Task: estimate the DFT (r2SCAN) result for Mo2RuCo (P4/mmm, #123).
Answer: volume per atom 13.7 A^3/atom

Task: estimate the SevenNet-l3i5 (machine-learned potential) result for PtCo5Al6 (Cmmm, #65).
Answer: volume per atom 12.1 A^3/atom

Q: What does DFT (PBEsol) give for elpasolite Cs2NaYBr6 (Fm-3m, #225) (biaxially strained by +0.8% in the (001) plane)?
A: The volume per atom is 35.8 A^3/atom.
In the lab, unstrained Cs2NaYBr6 (Fm-3m) shows a volume of 36.12 Å³/atom (diffraction).

Q: What does r2SCAN+rVV10 give for SnIn4Te7 (P-3m1) (remark: doubtful: two programs disagree under rev-vdW-DF2)?
A: The volume per atom is 31.5 A^3/atom.

Task: estimate the DFT (PBEsol) result for MoCoGe (Pnma, #62).
Answer: volume per atom 13.0 A^3/atom

Q: What does DFT (r2SCAN) give for HgIrF6 (R-3, #148)?
A: The volume per atom is 14.3 A^3/atom.

Task: estimate the DFT (r2SCAN) result for Ti3Cr2C2N3 (I4mm, #107) (under 12 GPa) (remark: doubtful).
Answer: volume per atom 9.1 A^3/atom

Task: estimate the DFT (r2SCAN) result for Ga5P2BiSb2 (R3m, #160).
Answer: volume per atom 25.9 A^3/atom

Task: estimate the DFT (PBEsol) result for Mg2Pb2SnSe5 (I4/mmm, #139) (under 2 GPa).
Answer: volume per atom 24.3 A^3/atom

Task: estimate the hybrid DFT (HSE06) result for LiHf2Cl6 (P-31m, #162) (under 1 GPa).
Answer: volume per atom 21.3 A^3/atom

Q: What does MACE-MPA-0 (machine-learned potential) give for Hf11Ru (Immm, #71)?
A: The volume per atom is 21.5 A^3/atom.

Q: What does DFT (r2SCAN) give for Au3In2 (Fddd)?
A: The volume per atom is 21.4 A^3/atom.

Q: What does DFT (r2SCAN) give for chalcopyrite AgInTe2?
A: The volume per atom is 34.1 A^3/atom.
In experiments on it, the volume is 33.02 Å³/atom (diffraction).

Q: What does DFT (PBEsol) give for In6P3BiSb2 (P3m1)?
A: The volume per atom is 30.3 A^3/atom.

Task: estimate the DFT (PBEsol) result for Cd5BeS3Se3 (P3m1, #156).
Answer: volume per atom 24.7 A^3/atom

Q: What does hybrid DFT (HSE06) give for TaNbVN3 (P3m1, #156)?
A: The volume per atom is 9.9 A^3/atom.